{"compound": "CaTiPt2Al", "space_group": "I-4m2", "method": "PET-MAD-S 1.6 (machine-learned potential)", "remark": "without LO-TO splitting", "top zone-centre optical mode [1/cm]": 326}
{"compound": "PtAlPb", "space_group": "F-43m", "method": "hybrid DFT (HSE06)", "electronic density of states near the Fermi level (within about 0.2 eV) [states/eV per atom]": 0.272, "mean Fermi speed [10⁵ m/s]": 11.78, "G_VRH [GPa]": 24.57, "Hill-averaged Young's modulus [GPa]": 68.47, "elastic tensor component C11 [GPa]": 147.7, "elastic tensor component C12 [GPa]": 86.70}
{"compound": "gamma-lead tetragermanate", "method": "hybrid DFT (HSE06)", "cell length a [Å]": 7.373, "cell parameter along the b axis [Å]": 11.52, "cell length c [Å]": 4.652, "ρ_calc [g/cc]": 5.946, "mean nearest-neighbour distance [Å]": 1.803, "lattice parameter β (conventional cell) [deg]": 114.9, "experimental value": "a = 7.328, b = 11.447 Å (diffraction structure determination, on the paper's own axes); PbGe4O9 (otjisumeite): density = 5.77 g/cm³ (single crystal, calculated from X-ray cell)"}
{"compound": "NbZr3", "space_group": "Pmm2", "method": "DFT (r2SCAN)", "calculated band gap E_g [eV]": 0.00}
{"compound": "skippenite (Bi2Se2Te)", "space_group": "R-3m", "method": "PET-MAD-S 1.6+D3(BJ) (machine-learned potential)", "mean κ_lat (T = 300 K) [W/m·K]": 2.132, "lattice thermal conductivity perpendicular to the c axis at 300 K [W/m·K]": 2.649, "phonon thermal conductivity along the c-axis at 300 K [W/m·K]": 1.097, "average κ_L at 300 K (isotopically pure) [W/m·K]": 2.147, "experimental value": "thermal conductivity = 1.45 W/(m K) (n-type, conductivity 8.3e4 S/m), thermal conductivity = 1.45 W/(m K) (n-type), thermal conductivity = 1.45 W/(m K) (total, n-type)"}
{"compound": "Pd3In2", "space_group": "I4/mmm", "method": "hybrid DFT (HSE06)", "remark": "without LO-TO splitting", "top zone-centre optical mode [1/cm]": 169}
{"compound": "Ba4CuPdO6", "space_group": "C2/m", "method": "DFT-PBEsol", "lowest ω_opt(Γ) (< 0 if imaginary) [1/cm]": 85.34}
{"compound": "InAlSb2", "space_group": "P3m1", "system": "-0.75% biaxial strain in the (0001) plane", "method": "PET-OMat-S (machine-learned potential)", "mean κ_lat (T = 300 K) [W/m·K]": 11.51, "lattice thermal conductivity perpendicular to the c axis at 300 K [W/m·K]": 12.49, "phonon thermal conductivity along the c-axis at 300 K [W/m·K]": 9.570, "average κ_L at 300 K (isotopically pure) [W/m·K]": 11.60}
{"compound": "Be2TeSe", "space_group": "Cmmm", "method": "DFT-PBEsol", "effective mass of electrons [m_e]": 0.45}
{"compound": "Sr2RuTlO6", "space_group": "Fm-3m", "method": "DFT-PBEsol", "remark": "not the ground state", "formation enthalpy [eV atom⁻¹]": -1.67}
{"compound": "Au3AsTe4", "space_group": "I-42m", "system": "under biaxial strain of +2.25% in the (001) plane", "method": "PET-OMAD-S (machine-learned potential)", "mean atomic volume [Å³ per atom]": 30.4}
{"compound": "chromium tetraboride (CrB4)", "space_group": "Immm", "system": "under biaxial strain of -0.8% in the (001) plane", "method": "DFT-PBEsol", "electronic density of states near the Fermi level (within about 0.2 eV) [states/eV per atom]": 0.091, "total energy per atom referenced to zero strain [meV per atom]": 1.976, "average in-plane normal stress (+ tensile, − compressive) [GPa]": -5.625}
{"compound": "GaAlB2N4", "space_group": "R3m", "system": "under biaxial strain of +2% in the (0001) plane", "method": "mBEEF", "mean atomic volume [Å³ per atom]": 8.6}
{"compound": "ZrVC2", "space_group": "P63/mmc", "method": "DFT-PBEsol", "lowest ω_opt(Γ) (< 0 if imaginary) [1/cm]": 164.0, "basal-plane resistivity due to electron-phonon scattering at 300 K [μΩ cm]": 15.52, "phonon-limited resistivity along the c axis at 300 K [μΩ cm]": 13.87, "λ_ep": 0.521, "electron mean free path at 300 K [nm]": 6.074}
{"compound": "Mg5Se3Te2", "space_group": "Imm2", "method": "GW (G0W0 from r2SCAN)", "calculated band gap E_g [eV]": 3.52}
{"compound": "ZrAgIn2", "space_group": "P4/mmm", "method": "hybrid DFT (HSE06)", "bulk modulus B_0 [GPa]": 94}